Calculated properties

At the HSE06 level, a (001) film of Sr2NF (about 13 Å thick, with Br for the outermost F) shows a theoretical band gap Eg of 2.11 eV.

According to PBEsol, the (1 1 0) surface plane of Mo2AsS2 (P2_1/m, monoclinic) (film thickness 11.2 Å) has a theoretical band gap Eg of 0.00 eV.

According to r2SCAN, Ti6O2N (P4_2/mnm, tetragonal) has a theoretical band gap Eg of 0.00 eV.

At the PBEsol level, Co4In3Sn4Pb (Amm2, orthorhombic) shows a theoretical band gap Eg of 0.00 eV.

At the HSE06 level, a (100) film of Fe3Ir (about 8 Å thick ({0001} on the underlying hexagonal axes), with Co for the outermost Fe) shows a theoretical band gap Eg of 0.00 eV.

According to HSE06, a (100)-oriented film of ZrRh2 (thickness ≈ 11 Å, Pt substituted for the outermost Rh) has a theoretical band gap Eg of 0.00 eV.

According to HSE06, ScZrNi4Ga2 (Amm2, orthorhombic) has a theoretical band gap Eg of 0.00 eV.

At the HSE12s level, the (1 0 0) surface plane of VNi3 (Pmmn, orthorhombic) (film thickness 4.0 Å) shows a theoretical band gap Eg of 0.00 eV.

At the r2SCAN level, Ti2Al3 (I4/mmm) shows a theoretical band gap Eg of 0.00 eV.

At the HSE06 level, InAsS3Se (P1, triclinic) shows a theoretical band gap Eg of 2.79 eV.

At the HSE06 level, the (1 0 0) surface plane of Mg2Cd3Se2Te3 (Imm2, orthorhombic) (film thickness 8.9 Å) (remark: doubtful: the cells may differ in a second way, such as a distortion that only some of them made, so their differences needn't come from the stated change) shows a theoretical band gap Eg of 2.35 eV.

At the LDA level, the (1 1 0) surface plane of silver antimony telluride (AgSbTe2) (Fd-3m, cubic) (film thickness 15.0 Å) shows a theoretical band gap Eg of 0.00 eV. Experimentally, bulk AgSbTe2 (Fm-3m) has a band gap of 0.01 eV (very narrow gap, indirect).

According to HSE06, the (1 0 0) surface plane of dinickel silicide (Ni2Si) (P4/nmm, tetragonal) (film thickness 8.5 Å) has a theoretical band gap Eg of 0.00 eV. In the lab, bulk Ni2Si (Pnma) shows a band gap of 0 eV (metallic, no gap).

At the HISS level, the (1 0 1) surface plane of Ba2La4As3N2 (I4/mmm, tetragonal) (film thickness 9.5 Å) shows a theoretical band gap Eg of 0.00 eV.

According to HISS, the (1 0 0) surface plane of Sr2Cu2Zn (Immm, orthorhombic) (film thickness 8.5 Å) has a theoretical band gap Eg of 0.00 eV.

According to LDA, Ta2Se (P4/nmm, tetragonal) has a theoretical band gap Eg of 0.00 eV. Experiment gives it a band gap of 0 eV (a metal, no gap).

According to HSE06, TaNbPt4 (Cmmm, orthorhombic) has a theoretical band gap Eg of 0.00 eV.

According to MS0, a 2D form of CaSn2O3 (Pnma, orthorhombic) (thickness of 2 layers) has a theoretical band gap Eg of 1.96 eV.

According to HSE06+D3(BJ), a 2D form of ZrSnTe4 (Cmc2_1, orthorhombic) (thickness of 2 layers) has a theoretical band gap Eg of 0.91 eV.

According to HSE06, La8Al2Ge (C2/m, monoclinic) has a theoretical band gap Eg of 0.00 eV.

According to HSE06, the (0 1 0) surface plane of W2MoVO8 (Cmm2, orthorhombic) (film thickness 6.8 Å) has a theoretical band gap Eg of 0.29 eV.

At the HSEsol level, the (0001) surface plane of Ca3Sn (P6_3/m, hexagonal) (film thickness 11.0 Å) shows a theoretical band gap Eg of 0.00 eV.

At the PBEsol level, the (0 1 0) surface plane of MgTiAu4 (Cmmm, orthorhombic) (film thickness 12.9 Å) shows a theoretical band gap Eg of 0.00 eV.

At the HSE06 level, the (1 0 0) surface plane of orthorhombic lanthanum vanadite (film thickness 11.0 Å) (remark: not the ground state; doubtful) shows a theoretical band gap Eg of 1.90 eV. As measured, bulk LaVO3 (perovskite, Pnma) has an optical gap of 1.0 eV (approximate value).

According to HISS, the (1 1 0) surface plane of Sr2MgSn (Fm-3m, cubic) (film thickness 11.3 Å) has a theoretical band gap Eg of 0.00 eV.

At the r2SCAN level, the (110) surface of chalcopyrite CuBSe2 (I-42d) (5.6 Å film) shows a theoretical band gap Eg of 1.00 eV.

According to PBEsol, the (0 1 0) surface plane of HfW3C4 (C2/m, monoclinic) (film thickness 4.7 Å) has a theoretical band gap Eg of 0.00 eV.

At the HSE06 level, the (10-11) surface plane of hexagonal zirconium monoxide (film thickness 10.4 Å) shows a theoretical band gap Eg of 0.00 eV.

At the HSE06 level, the (11-20) surface plane of Rb4SSe (R-3m, rhombohedral) (film thickness 8.3 Å) shows a theoretical band gap Eg of 2.23 eV.

According to HSE06, Ca6SnSiO2 (P4/mmm, tetragonal) has a theoretical band gap Eg of 0.43 eV.

At the r2SCAN level, the (1 0 0) surface plane of Pd8Au2Te (C2/m, monoclinic) (film thickness 13.7 Å) shows a theoretical band gap Eg of 0.00 eV.

According to HSE06, ZrAg4 (Immm, orthorhombic) has a theoretical band gap Eg of 0.00 eV.